DFT results

vdW-DF-C09 predicts that ordered AgIn0.75Ga0.25O2 (space group P-3m1, no. 164) (remark: doubtful: it includes the strain energy of another functional's geometry) has a ΔE_f of -1.19 eV per atom.

vdW-DF-cx gives CuP3Si2 (space group Imm2, no. 44) a V/N of 18.2 Å³ per atom.

r2SCAN meta-GGA gives N2OScTa (space group Fmm2, no. 42) an electron effective mass of 0.82 m₀.

MACE-MPA-0 (machine-learned potential) gives Cs2H6KRu (space group Fm-3m, no. 225) a bulk modulus of 26 GPa.

BEEF-vdW predicts that manganese aluminum boride MAB phase (ε_biax = +1% in the (001) plane) has a V/N of 9.2 Å³ per atom. Experiment gives unstrained Mn2AlB2 (Cmmm) a volume of 9.35 Å³/atom (diffraction).

r2SCAN+D3(BJ) gives S6SnTiZr (space group Cm, no. 8) a V/N of 21.9 Å³ per atom.

evGW@r2SCAN predicts that ordered In0.25Al0.75P0.5Sb0.5 (space group Cm, no. 8) (ε_biax = -1% in the (001) plane) has a computed band gap of 1.57 eV.

PET-MAD-S 1.6 (machine-learned potential) predicts that ordered Mg0.2Hg0.8Te (space group R3m, no. 160) has a G_H of 9.51 GPa, a Young's modulus (Voigt–Reuss–Hill average) of 26.32 GPa, an elastic constant C11 of 55.21 GPa, an elastic constant C12 of 31.03 GPa, an elastic constant C13 of 26.45 GPa and an elastic constant C33 of 60.56 GPa.